Simulation summary

| crystal | symmetry | system | functional | result | lab value |
|---|---|---|---|---|---|
| KIF6 | F-43m | - | PBE0 | calculated band-gap energy 6.03 eV | - |
| DyMg8 | I4/mmm | - | PBE | average volume per atom 23.9 Å³ per atom | - |
| Cu2SnS3 | C222 | - | HSE06 | calculated band-gap energy 0.59 eV | - |
| YBiTe3 | P3m1 | - | rev-vdW-DF2 | average volume per atom 34.8 Å³ per atom | - |
| Hg2WS2 | P3m1 | - | r2SCAN+rVV10 | bulk modulus 46 GPa | - |
| CaSn2F6 | Pnnm | - | PBE | magnetic moment per atom 0.00 μ_B/atom | - |
| CsBa2NpO6 | P21 | - | r2SCAN | density 6.52 g cm⁻³; energy relative to competing phases -15 meV/atom; cohesive energy per atom 5.49 eV per atom | - |
| NaCaBN2 | Cmcm | - | derived from the RPA on formation and cohesion (on PBEsol's orbitals) | RPA formation energy per N atom -2.49 eV | - |
| Nd2CrO4 | I4/mmm | - | r2SCAN | formation energy per atom -3.16 eV per atom | - |
| HfMn4P2 | P42/mnm | - | r2SCAN | formation energy per atom -0.64 eV per atom | - |
| CsRbAg2H4 | I-4 | - | r2SCAN | calculated band-gap energy 2.73 eV | - |
| β-lutetium pyrosilicate | - | - | HSE06 | calculated lowest direct bandgap 6.49 eV | optical gap = 7.15 eV (10 K, exciton peak in synchrotron VUV luminescence excitation) |
| KLi2SrAs2 | P-3m1 | no spin | r2SCAN | calculated band-gap energy 0.00 eV | - |
| Na3BiO4 | C2/m | - | HSE06 | calculated band-gap energy 2.56 eV | Na3BiO4 (monoclinic, P2/c): band gap = 2.61 eV (powder) |
| strontium hexafluorotitanate (SrTiF6) | R-3m | - | HSE06 | formation energy per atom -3.79 eV per atom | - |
| Li2Ba2Ir2O9 | C2 | - | r2SCAN | formation energy per atom -1.70 eV per atom | - |
| Gd2NiSb4 | P-4m2 | - | r2SCAN+rVV10, from the Fermi surface | mean plasma energy ħω_p 3.59 eV | - |
| Y2CuGeBi | P63/mmc | - | r2SCAN | density 7.29 g cm⁻³; energy relative to competing phases 25 meV/atom; cohesive energy per atom 4.55 eV per atom; density of states at the Fermi level 0.21 per eV per atom | - |
| P2TeO7 | P1 | - | G0W0 with spin-orbit coupling | calculated band-gap energy 6.18 eV | - |
| SbBO3 | P21/c | - | r2SCAN | magnetic moment per atom 0.00 μ_B/atom | - |
| K3Au3PbPo | R3m | - | r2SCAN+rVV10 | average volume per atom 30.4 Å³ per atom | - |
| CsMn2F6 | P41212 | - | r2SCAN+rVV10 | density 4.11 g cm⁻³; energy relative to competing phases -9 meV/atom; cohesive energy per atom 4.46 eV per atom; density of states at the Fermi level 0.20 per eV per atom | - |
| TlAl2AsO6 | P312 | - | r2SCAN+rVV10 | shear modulus 38 GPa; tensile modulus 100 GPa | - |
| Cs2Zn2(SO4)3 | P1 | - | r2SCAN | magnetic moment per atom 0.00 μ_B/atom | - |